{"compound": "La4SnBiO", "space_group": "Cmcm", "method": "r2SCAN+rVV10", "Sn local moment [μB]": -0.05, "Bi local moment [μB]": -0.03, "O local moment [μB]": 0.03}
{"compound": "CaEuCr₂O₆", "space_group": "Pmn2₁, orthorhombic", "method": "r2SCAN+U", "Eu local moment [μB]": 6.07, "Cr local moment [μB]": 2.06}
{"compound": "K3CeP2S8", "space_group": "P21/c", "method": "r2SCAN+rVV10", "Ce local moment [μB]": 0.98}
{"compound": "La₂AgSb", "space_group": "P4/mmm, tetragonal", "method": "r2SCAN+rVV10", "La local moment [μB]": 0.22}
{"compound": "K2BaNpF8", "space_group": "I-4m2", "method": "DFT-r2SCAN", "Np local moment [μB]": 2.65}
{"compound": "C₁₁H₁₅CuN₃O₅", "space_group": "P1̄, triclinic", "method": "r2SCAN+rVV10", "Cu local moment [μB]": 0.66}
{"compound": "NiBr₃", "space_group": "R3̄, rhombohedral", "method": "r2SCAN+U+rVV10", "Ni local moment [μB]": 1.38, "Br local moment [μB]": -0.09}
{"compound": "EuGe(PO₄)₂", "space_group": "C2/m, monoclinic", "method": "DFT-r2SCAN", "Eu local moment [μB]": 6.82}
{"compound": "Y₅Sc₄Pt₄", "space_group": "I4/m, tetragonal", "method": "DFT-r2SCAN", "Sc local moment [μB]": 0.14}
{"compound": "La2Sc2CBi2", "space_group": "I4/mmm", "method": "r2SCAN+rVV10", "La local moment [μB]": 0.08, "Sc local moment [μB]": 0.13}
{"compound": "sillenite Bi₂₅FeO₄₀", "space_group": "P23, cubic", "method": "r2SCAN+U", "Fe local moment [μB]": 3.77}
{"compound": "Rb₂U₃NpO₁₂", "space_group": "C2/m, monoclinic", "method": "r2SCAN+U", "Np local moment [μB]": 1.69}
{"compound": "Ba₈GeN₂", "space_group": "C2/m, monoclinic", "method": "r2SCAN+rVV10", "Ge local moment [μB]": 0.09}
{"compound": "Cr₃MnIr₁₂", "space_group": "P4/mmm, tetragonal", "method": "DFT-r2SCAN", "Mn local moment [μB]": 3.43}
{"compound": "EuNpO₄", "space_group": "R3̄m, rhombohedral", "method": "DFT-r2SCAN", "Eu local moment [μB]": 6.08}
{"compound": "Tl₂PaSb₂S₆", "space_group": "C2/m, monoclinic", "method": "r2SCAN+rVV10", "Pa local moment [μB]": 0.92}
{"compound": "RbHgPuCl6", "space_group": "P-31c", "method": "r2SCAN+U", "Pu local moment [μB]": 4.72}
{"compound": "CeCoGe", "space_group": "P4/nmm", "method": "DFT-r2SCAN", "Ce local moment [μB]": -0.84, "Co local moment [μB]": 1.26, "expt.": "ordered moment = 0.38 μB (for Ce, 1.5 K, neutron powder diffraction)"}
{"compound": "HfTa2Ru3", "space_group": "P4/mmm", "method": "DFT-r2SCAN", "Hf local moment [μB]": -0.03}
{"compound": "CeNiNpO₆", "space_group": "P3̄1c, trigonal", "method": "r2SCAN+U", "Ce local moment [μB]": 0.07, "Ni local moment [μB]": 1.67, "Np local moment [μB]": -1.07, "O local moment [μB]": 0.08}
{"compound": "Na₂PuO₄", "space_group": "Pbam, orthorhombic", "method": "r2SCAN+U", "Pu local moment [μB]": 1.88}
{"compound": "SrSc₂Mg₉", "space_group": "R3̄m, rhombohedral", "method": "DFT-r2SCAN", "Sc local moment [μB]": 0.24}
{"compound": "Hf₅Ti", "space_group": "Imm2, orthorhombic", "method": "DFT-r2SCAN", "Ti local moment [μB]": 0.34}
{"compound": "Rb₂KWF₆", "space_group": "Fm3̄m, cubic", "method": "r2SCAN+U", "W local moment [μB]": 1.49, "F local moment [μB]": 0.04}